First-principles data

Al2CoCu(110) surface in P4/mmm (6.1 Å thick film) was studied in DFT (PBE), where its work function equals 4.7 eV.

Mo2Si6W(001) surface in C222 (19.8 Å thick film) was studied in WC, where its work function equals 4.5 eV.

FeSb(10-10) surface in P6_3/mmc (3.4 Å thick film) was studied in DFT (PBEsol), where its work function equals 4.6 eV.

BiTe2Tl(11-20) surface in R-3m (6.7 Å thick film) was studied in DFT (PBEsol), where its work function equals 4.4 eV.

AlNZr2(10-10) surface in P6_3/mmc (14.0 Å thick film) was studied in DFT (PBEsol), where its work function equals 3.8 eV.

Within DFT (r2SCAN), AlSc3(0001) surface in P6_3/mmc (5.0 Å thick film) is found to have a work function of 3.8 eV.

Within DFT-LDA, a sheet of NbWSe4 in Cm (1 layer) is found to have a work function of 5.6 eV.

Within DFT-LDA, a sheet of NbSe2 in P63/mmc (5 layers) is found to have a work function of 5.8 eV. Measurements on NbSe2 (P63/mmc) find a work function of 5.9 eV.

A sheet of ZrSnSTeSe2 was studied in DFT-LDA (remark: doubtful), where its work function equals 5.6 eV.

Within DFT (PBEsol), a (110) surface slab of AlP (approximately 10 Å thick, with Sb on the outermost P sites) is found to have a work function of 4.4 eV.

CSi(11-20) surface in P3m1 (7.7 Å thick film) was studied in DFT (PBE), where its work function equals 4.9 eV. Experimentally, CSi (phase not stated) has a work function of 3.5 eV (thermionic emission).

Within DFT (PBE), monoclinic CuF2(001) surface (7.0 Å thick film) is found to have a work function of 7.2 eV.